{"formula": "aqueous half-reaction [RuO4(OH)]⁻ + H⁺ + e⁻ ⇌ [RuO4]⁻ + H2O", "xc": "PBE0-D3(BJ)/SMD//B3LYP-D4 with no outer waters", "remark": "the same calculation in ωB97M-V/SMD missed its lab check; the method's mean absolute error on like measurements is 0.38 V", "standard reduction potential vs SHE [V]": 2.58}
{"formula": "polar orthorhombic (Pca21) HfO₂ with Sc on 6.25% of the cation sites and compensating vacancies on 1.56% of the O sites", "case": "(111)-oriented film, ε = -2% (biaxial), one Hf₃₀Sc₂O₆₃ special quasirandom structure, monodomain, x1 along the long cell axis, x3 along P referenced to fluorite", "xc": "DFT-LDA", "remark": "not checked against measurements", "piezoelectric constant d33,f of a clamped film (along its normal) [pm/V]": -2.01}
{"formula": "EtI adsorbed on bare Mo(110)", "case": "coverage 0.89 per nm², reacted: split into C2H5 (on Mo) and I (on Mo), 1 I-C bond opened", "xc": "rev-vdW-DF2", "remark": "the same calculation in r2SCAN+rVV10 missed its lab check; other products may be lower", "reactive adsorption energy from the gas (negative if exothermic) [eV]": -3.42}
{"formula": "orthorhombic Mo1 Ni3", "sg": "Pmmn, #59", "case": "in the setting with a < b", "xc": "r2SCAN meta-GGA", "lattice constant a [Å]": 4.1975, "lattice constant b [Å]": 4.9759, "lattice constant c [Å]": 4.4196, "experimental value": "a = 4.228, b = 5.064, c = 4.448 Å (diffraction, on the paper's own axes)"}
{"formula": "the gas-phase reaction ZnCl(NEt2) → Zn(NEt2) + Cl", "xc": "a collision-limit estimate on ωB97M-V//PBE0-D3(BJ)", "remark": "not checked against measurements", "log10 of an upper bound on the high-pressure rate constant in s⁻¹ (200 °C)": -33.3, "log10 of an upper bound on the high-pressure rate constant in s⁻¹ (300 °C)": -24.5, "log10 of an upper bound on the high-pressure rate constant in s⁻¹ (400 °C)": -18.3}
{"formula": "the gas-phase ion-pair formation e⁻ + SiH3(NiPr2) → SiH2(NiPr2)⁺ + H⁻ + e⁻", "xc": "B2GP-PLYP-D3(BJ)//ωB97X-D3(BJ)", "remark": "not checked against measurements", "thermochemical threshold energy at 0 K [eV]": 9.08}
{"formula": "HfO2", "sg": "Pca21", "case": "Ti on Hf's site, net spin 2 μB at charge +2 and 1 μB at charge +1", "xc": "HSE06 hybrid DFT", "remark": "the same atoms are lower as another defect; such values missed their lab check", "effective phonon energy (charge +2, along the +2/+1 configuration coordinate) [meV]": 26, "relaxation energy (charge +1, from the geometry of charge +2) [eV]": 1.30, "Huang Rhys factor (charge +1, from the geometry of charge +2)": 41, "effective phonon energy (charge +1, along the +2/+1 configuration coordinate) [meV]": 27, "emission width at 0 K (electron capture at charge +2) [eV]": 0.52}
{"formula": "Al", "sg": "Fm-3m", "case": "under a constant hydrostatic tension of 2 GPa, in tension along [111], other stresses relaxed, stress and strain counted from the hydrostatic state", "xc": "RPBE", "true tensile stress (at 15% tensile strain) [GPa]": 7.00}